Simulation summary

| formula | symmetry | method | remark | result | measured |
|---|---|---|---|---|---|
| TaRu2Be | Fm-3m | DFT (r2SCAN) | - | bulk modulus K 251 GPa | - |
| thorium indium oxide Th6In2O | Fm-3m | DFT (r2SCAN) | - | heat of formation -0.69 eV atom⁻¹ | - |
| Fm-3m Na2S(110) on P21/m PbTi3O7(100), fit 3 | - | r2SCAN+rVV10 with HSE06 band edges | - | valence band offset of Na2S with respect to PbTi3O7 0.410 eV; conduction band offset of Na2S with respect to PbTi3O7 0.709 eV | - |
| P4/mbm Nb3Si2(110) on Fm-3m CaO(100), fit 2 | - | r2SCAN+rVV10 | - | minimum interfacial distance 1.80 Å; dipole potential step across the interface 3.17 eV | - |
| Fm-3m Li2Te (110)/F-43m YPtSb (100) interface, lattice match 3 | - | r2SCAN+rVV10 with HSE06 band edges | - | valence band offset of Li2Te with respect to YPtSb -1.98 eV; conduction band offset of Li2Te with respect to YPtSb 0.298 eV | - |
| R-3c Al2O3 (11-23) covered by P4/mmm MnIr (110) | - | r2SCAN+rVV10 | - | minimum interfacial distance 2.02 Å; dipole potential step across the interface 1.26 eV | - |
| V (110)/Sc2O3 (110) (bixbyite type) | - | r2SCAN+rVV10 | - | interfacial spacing d 1.66 Å | - |
| Immm Li2PdO2 (001) covered by Fm-3m BaF2 (111) | - | r2SCAN+rVV10 | - | work of separation W_sep 0.959 J m-2; minimum interfacial distance 1.84 Å; dipole potential step across the interface -0.211 eV | - |
| iron diantimonide | Pnnm | DFT (r2SCAN) | - | V/N 21.1 A^3/atom | volume 20.32 Å³/atom (diffraction) |
| Pm-3m SrZrO3 (100)/R-3m NiCl2 (0001) interface | - | r2SCAN+rVV10 with HSE06 band edges | - | valence band offset of SrZrO3 with respect to NiCl2 2.02 eV; conduction band offset of SrZrO3 with respect to NiCl2 2.64 eV | - |
| Fm-3m NaF (100)/I41/amd HfSiO4 (110) interface | - | r2SCAN+rVV10 with HSE06 band edges | - | valence band offset of NaF with respect to HfSiO4 -0.0748 eV; conduction band offset of NaF with respect to HfSiO4 1.47 eV | - |
| W4V4Ti3ScB8C4 | Pmm2 | DFT (r2SCAN) | - | bulk modulus K 285 GPa | - |
| 1L-InSe/1L-CdPSe3 | - | r2SCAN+rVV10 with HSE06 band edges | - | conduction band offset of InSe with respect to CdPSe3 -0.203 eV | - |
| Fm-3m MgO (100) covered by Fm-3m Ni (111) | - | r2SCAN+rVV10 | this method failed a lab check: work of separation | work of separation W_sep 1.00 J m-2 | - |
| R3m NiS(10-11) on P63mc BeO(11-20) | - | r2SCAN+rVV10 | this method failed a lab check: work of separation | work of separation W_sep 0.323 J m-2 | - |
| intermetallic TiTa3V3Cr5 | Pm | DFT (r2SCAN) | - | bulk modulus K 228 GPa | - |
| Pm-3m VTc (110)/R-3c InF3 (10-14) | - | r2SCAN+rVV10 with HSE06 band edges | this method failed a lab check: a barrier's change between two metals on one substrate | φBn 1.54 eV; φBp 4.89 eV | - |
| P42/mnm IrO2(110) on Fm-3m BaF2(111), fit 2 | - | r2SCAN+rVV10 | - | minimum interfacial distance 2.00 Å; dipole potential step across the interface 1.34 eV | - |
| BP (110) contacted by CaSi | - | DFT (r2SCAN) | - | interface energy 0.956 J m-2 | - |
| La(001) on YOF(0001) (rhombohedral oxyfluoride structure) | - | r2SCAN+rVV10 with HSE06 band edges | - | φBn 1.46 eV | - |
| In0.1875Ga0.8125As0.6875Sb0.3125/In0.125Al0.75Ga0.125As0.625Sb0.375 on InP(001) | - | HSE06 + SOC | - | conduction band offset of In0.125Al0.75Ga0.125As0.625Sb0.375 with respect to In0.1875Ga0.8125As0.6875Sb0.3125 0.672 eV; valence band offset of In0.1875Ga0.8125As0.6875Sb0.3125 with respect to In0.125Al0.75Ga0.125As0.625Sb0.375 0.286 eV; calculated bandgap of In0.1875Ga0.8125As0.6875Sb0.3125 0.569 eV; calculated bandgap of In0.125Al0.75Ga0.125As0.625Sb0.375 1.53 eV | - |
| 1L-WSSe/1L-Mo0.75W0.25S2 | - | r2SCAN+rVV10 | - | areal binding energy 18.0 meV Å⁻²; vdW gap width 3.47 Å; interlayer dipole step -0.0856 eV | - |
| Fm-3m Cu(111) on Pm-3m PrB6(111) | - | r2SCAN+rVV10 | - | work of separation W_sep 2.21 J m-2; minimum interfacial distance 2.05 Å; ΔΦ (Cu relative to PrB6) 0.860 eV | - |
| Fm-3m Au(110) on Cc BiScO3(010) | - | r2SCAN+rVV10 | - | minimum interfacial distance 2.12 Å | - |